First-principles data

## Co₂Ge (space group Fm-3m)
PBEsol results
density of states N(E) averaged over approximately E_F ± 0.4 eV: 1.625 states/eV per atom
highest Γ-point phonon frequency of the simulation cell: 321.9 1/cm

## AlTa₃C₂ (space group P6₃/mmc), uniaxial [1-100] strain of +1.5%
HSE06 results
density of states N(E) averaged over approximately E_F ± 0.4 eV: 0.134 states/eV per atom
E_strain: 4.011 meV/atom
uniaxial stress (+ tensile, − compressive): 6.372 GPa

## AuAgRh₂Hf₈ (space group I4/mmm)
r²SCAN+SOC results
density of states N(E) averaged over approximately E_F ± 0.4 eV: 0.572 states/eV per atom
ΔE_mix vs. P4/mmm Hf₄RhAu and P4/mmm Hf₄RhAg: -2.816 meV/atom

## NbCo2Si2 (space group I4/mmm)
HISS results
density of states N(E) averaged over approximately E_F ± 0.4 eV: 0.297 states/eV per atom
highest Γ-point phonon frequency of the simulation cell: 571.4 1/cm

## HfTa5N6 (space group P-6m2), on the lattice of HfZr5N6
r2SCAN results
density of states N(E) averaged over approximately E_F ± 0.4 eV: 0.283 states/eV per atom

## WS₂O (space group P6/mmm)
HSE06 results
density of states N(E) averaged over approximately E_F ± 0.4 eV: 0.254 states/eV per atom
Hill-averaged shear modulus G_H: 71.61 GPa
polycrystalline Young's modulus (Hill): 176.9 GPa
elastic tensor component C11: 210.6 GPa
elastic tensor component C12: 50.89 GPa
elastic tensor component C13: 20.72 GPa

## Pt₂SrBa₃I₂ (space group Pm)
r2SCAN results
density of states N(E) averaged over approximately E_F ± 0.4 eV: 0.457 states/eV per atom
Hill-averaged shear modulus G_H: 11.74 GPa
polycrystalline Young's modulus (Hill): 30.83 GPa
highest Γ-point phonon frequency of the simulation cell: 124.7 1/cm
Poisson's ratio (Hill): 0.313
longitudinal sound speed in the polycrystalline material: 2.568 km/s

## Sr3CaPt4Ga2 (space group C2)
HISS results
density of states N(E) averaged over approximately E_F ± 0.4 eV: 0.334 states/eV per atom
ΔE_mix vs. Immm Ca₂Pt₂Ga and Immm Sr₂Pt₂Ga: 6.266 meV/atom

## Pd₃Ni₃Ti₂ (space group C222)
r2SCAN results
density of states N(E) averaged over approximately E_F ± 0.4 eV: 0.866 states/eV per atom
highest Γ-point phonon frequency of the simulation cell: 262.2 1/cm
ΔE_mix vs. I4/mmm TiPd₃ and I4/mmm TiNi₃: 51.02 meV/atom

## Lu₃YSb₂Te₂ (space group Cm)
PBEsol results
density of states N(E) averaged over approximately E_F ± 0.4 eV: 0.386 states/eV per atom
Hill-averaged shear modulus G_H: 37.14 GPa
polycrystalline Young's modulus (Hill): 94.27 GPa
highest Γ-point phonon frequency of the simulation cell: 174.6 1/cm
ΔE_mix vs. R-3m Y₂SbTe and R-3m Lu₂SbTe: -0.340 meV/atom
Poisson's ratio (Hill): 0.269

## Bi₂Ti₄Sb₅As (space group Amm2), (010) in-plane biaxial strain of +2.4%
HSE06 results
density of states N(E) averaged over approximately E_F ± 0.4 eV: 0.283 states/eV per atom
E_strain: 14.30 meV/atom
average in-plane normal stress (+ tensile, − compressive): 4.336 GPa

## Y₁₀PN (space group P2/m), (001) in-plane biaxial strain of +1%
r2SCAN results
density of states N(E) averaged over approximately E_F ± 0.4 eV: 1.216 states/eV per atom
E_strain: 2.291 meV/atom
average in-plane normal stress (+ tensile, − compressive): 1.148 GPa

## Ru2AlGe (space group P4/mmm)
r2SCAN results
density of states N(E) averaged over approximately E_F ± 0.4 eV: 0.440 states/eV per atom

## In₂Ru₄Lu₃Y₃ (space group I4/mmm)
HISS results
density of states N(E) averaged over approximately E_F ± 0.4 eV: 0.365 states/eV per atom
ΔE_mix vs. P4/mmm Y₃Ru₂In and P4/mmm Lu₃Ru₂In: 3.814 meV/atom

## Y₄Si₃Ge (space group Cm)
WC results
density of states N(E) averaged over approximately E_F ± 0.4 eV: 0.542 states/eV per atom

## Os₂Ca₂SiGeC (space group Cm)
SCAN+rVV10 results
density of states N(E) averaged over approximately E_F ± 0.4 eV: 0.332 states/eV per atom
ΔE_mix vs. C2/m Ca₂Os₂Ge₂C and C2/m Ca₂Os₂Si₂C: -0.313 meV/atom

## PtNbTa₂S₈ (space group Pmm2)
r²SCAN+D3(BJ) results
density of states N(E) averaged over approximately E_F ± 0.4 eV: 0.517 states/eV per atom

## MoVS₃Se (space group P1)
HSE06+D3(BJ) results
density of states N(E) averaged over approximately E_F ± 0.4 eV: 0.322 states/eV per atom

## Ga3AlNSbAs2 (space group Pm)
LDA results
density of states N(E) averaged over approximately E_F ± 0.4 eV: 0.119 states/eV per atom

## Al₆NiCo₃Ti₂ (space group I4mm)
r2SCAN results
density of states N(E) averaged over approximately E_F ± 0.4 eV: 0.578 states/eV per atom

## Sn₃Si₅Ge₈ (space group R3m)
LDA results
density of states N(E) averaged over approximately E_F ± 0.4 eV: 0.076 states/eV per atom

## CoPtCu2 (space group C2/m)
PBEsol results
density of states N(E) averaged over approximately E_F ± 0.4 eV: 0.783 states/eV per atom
spin polarisation of the electronic states near the Fermi level: -55.71 %
max. atomic spin moment m_s: 1.687 μ_B

## Co₄W₂NbZrTa₄ (space group Amm2), (001) in-plane biaxial strain of +1.5%
PBEsol results
density of states N(E) averaged over approximately E_F ± 0.4 eV: 0.938 states/eV per atom
E_strain: 6.324 meV/atom
average in-plane normal stress (+ tensile, − compressive): 4.306 GPa

## Ni₃CoTa₂ (space group R-3m)
LDA results
density of states N(E) averaged over approximately E_F ± 0.4 eV: 1.210 states/eV per atom

## SnRhSr (space group P4/nmm)
HISS results
density of states N(E) averaged over approximately E_F ± 0.4 eV: 0.477 states/eV per atom

## SrAgIBr5 (space group P1)
PBEsol results
density of states N(E) averaged over approximately E_F ± 0.4 eV: 0.319 states/eV per atom
Hill-averaged shear modulus G_H: 4.29 GPa
polycrystalline Young's modulus (Hill): 11.33 GPa
highest Γ-point phonon frequency of the simulation cell: 208.3 1/cm
ΔE_mix vs. P-1 SrAgBr₆ and P-1 SrAgI₆: 20.42 meV/atom
Poisson's ratio (Hill): 0.319

## AlB2-type CrB₂
LDA (VWN) results
density of states N(E) averaged over approximately E_F ± 0.4 eV: 0.771 states/eV per atom
spin polarisation of the electronic states near the Fermi level: 39.55 %
max. atomic spin moment m_s: 0.777 μ_B
experiment: ordered moment = 0.5 μB (hexagonal C32 (AlB2-type), single crystal, for Cr, neutron scattering)

## Zn₂Pt₂AgLa (space group Cccm)
LDA results
density of states N(E) averaged over approximately E_F ± 0.4 eV: 0.449 states/eV per atom

## Ge₃InGaTe₆ (space group R3m)
LDA results
density of states N(E) averaged over approximately E_F ± 0.4 eV: 0.308 states/eV per atom

## In₃Zn₃Pt₂PdZr₃ (space group Imm2), P = 5 GPa
HSE06 results
density of states N(E) averaged over approximately E_F ± 0.4 eV: 0.298 states/eV per atom

## PbSi7C2Ge6 (space group Imm2), +1.6% uniaxial strain along [001], other dimensions held
r2SCAN results
density of states N(E) averaged over approximately E_F ± 0.4 eV: 0.192 states/eV per atom
E_strain: 1.885 meV/atom
uniaxial stress (+ tensile, − compressive): 2.000 GPa

## BaCo2As2 (space group Fmmm)
LDA results
density of states N(E) averaged over approximately E_F ± 0.4 eV: 0.872 states/eV per atom